Within TPSS, Ti$_2$TaW$_3$ in P3m1, #156 (under biaxial strain of -0.8% in the (0001) plane) is found to have a density of states within about 0.2 eV of the Fermi level of 1.048 states/eV per atom.
LiCo6P4 in P-6m2 was studied in GGA-PBE, where its density of states within about 0.4 eV of the Fermi level equals 0.587 states/eV per atom.
A two-dimensional crystal of NbMoS$_4$ (+0.75% in-plane uniaxial strain perpendicular to the shortest lattice vector) was studied in PET-MAD-S 1.6 (machine-learned potential), where its energy relative to the unstrained cell equals 0.473 meV/atom and its uniaxial stress, positive in tension equals 0.652 N/m.
Ta$_3$SnTe$_6$ in P6$_3$/mcm, #193 was studied in r2SCAN meta-GGA (remark: doubtful), where its density of states within about 0.4 eV of the Fermi level equals 0.357 states/eV per atom.
InGaSbAs in Pmm2, #25 was studied in GGA-PBE, where its volume equals 29.8 Å³ per atom.
HfSSe in P3m1, #156 was studied in MACE-MPA-0+D3(BJ) (machine-learned potential), where its volume equals 22.7 Å³ per atom.
Within GGA-PBEsol, Ba$_4$P$_2$FCl in C2/m, #12 ((010) in-plane biaxial strain of +1%, no out-of-plane cell relaxation) is found to have a mean distance to the nearest neighbour of 3.152 Å, a shortest distance from Ba to its first shell of neighbours of 3.129 Å and a longest distance from Ba to its first shell of neighbours of 3.298 Å.
NaKCl$_2$ in R$\bar{3}$m, #166 was studied in HSE06@PBE, where its theoretical smallest direct gap equals 6.224 eV.
WTiO4 in Cmmm (+1.5% shear strain between [010] and [100]) was studied in GGA-PBEsol, where its density of states within about 0.2 eV of the Fermi level equals 0.584 states/eV per atom, its energy relative to the unstrained cell equals 0.347 meV/atom and its shear stress equals 0.699 GPa.
Ta$_3$CN$_2$ in Pmm2, #25 was studied in SCAN, where its volume equals 11.5 Å³ per atom.
Within MACE-MPA-0 (machine-learned potential), hexagonal diamond Si in P63/mmc (-2.25% biaxial strain in the (0001) plane, other dimensions held) is found to have a lowest optical phonon at the zone centre (negative if imaginary) of 129.6 cm⁻¹.
Within MACE-MPA-0 (machine-learned potential), Mn$_2$SeTe in P4/mmm, #123 (remark: not the ground state) is found to have a shear modulus (Hill average) of 27.53 GPa, a Young's modulus (Hill average) of 69.35 GPa, a Poisson's ratio (Hill average) of 0.260, a longitudinal speed of sound in a polycrystal of 3.776 km/s, a transverse speed of sound in a polycrystal of 2.152 km/s and an elastic Debye temperature of 253.8 K.
Within DFT-LDA, YFe$_2$CoH$_6$ in Amm2, #38 is found to have a formation energy of -0.23 eV per atom.
Within PW91, Ni$_2$Al$_5$ in P6$_3$/mmc, #194 is found to have a density of states within about 0.4 eV of the Fermi level of 0.356 states/eV per atom.
Sn$_3$GeSi$_3$ in Cm, #8 was studied in PET-OMAD-S (machine-learned potential), where its volume equals 26.0 Å³ per atom.
Within GGA-PBE, niobium dioxide (NbO$_2$) in I4$_1$/amd, #141 is found to have a volume of 12.0 Å³ per atom. In the lab, NbO2 (I41/a) shows a volume of 11.69 Å³/atom (diffraction).
Within GW (G0W0 from PBEsol), ScGaAlInO$_6$ in R3, #146 (+1.5% strain applied along the [0001] axis) is found to have a theoretical smallest direct gap of 5.089 eV.
Within r2SCAN meta-GGA, YSc$_2$Ga$_2$N$_5$ in Imm2, #44 (+1.6% strain applied along the [001] axis) is found to have a lattice constant a of 3.165 Å, a lattice constant b of 4.542 Å, a lattice constant c of 16.02 Å, a density of 5.600 g/cm³, a mean distance to the nearest neighbour of 2.177 Å and a shortest distance from Y to its first shell of neighbours of 2.273 Å.
Within PET-OMAD-S (machine-learned potential), CsAu$_4$Se$_3$ in P4/mmm, #123 is found to have an elastic constant C44 of 16.84 GPa, a Poisson's ratio (Hill average) of 0.387, a longitudinal speed of sound in a polycrystal of 2.340 km/s, a transverse speed of sound in a polycrystal of 1.003 km/s and an elastic Debye temperature of 117.3 K.
BiVSe$_4$ in P$\bar{6}$m2, #187 was studied in AM05, where its density of states within about 0.2 eV of the Fermi level equals 0.575 states/eV per atom, its spin polarisation near the Fermi level equals -20.97 % and its largest spin moment on one atom equals 0.961 μB.
Within GGA-PBE, lanthanum scandate (LaScO$_3$) in P3m1, #156 (same cell size and shape as GdScO$_3$) is found to have a mean electron effective mass of 1.08 electron masses.
Within GGA-PBE, Pb2HfSnO6 in P4/mmm (at 5 GPa) is found to have a lowest optical phonon at the zone centre (negative if imaginary) of -100.8 cm⁻¹.
Within r2SCAN meta-GGA, SrPt$_2$ in Fd$\bar{3}$m, #227 (same cell size and shape as BaPt$_2$) is found to have a Poisson's ratio (Hill average) of 0.306, a longitudinal speed of sound in a polycrystal of 3.388 km/s, a transverse speed of sound in a polycrystal of 1.793 km/s and an elastic Debye temperature of 214.4 K.
Within TPSS, anti-NiAs-type niobium mononitride (under biaxial strain of +2.4% in the (0001) plane) is found to have a density of states within about 0.2 eV of the Fermi level of 0.221 states/eV per atom and a mean Fermi velocity of 4.845 10⁵ m/s.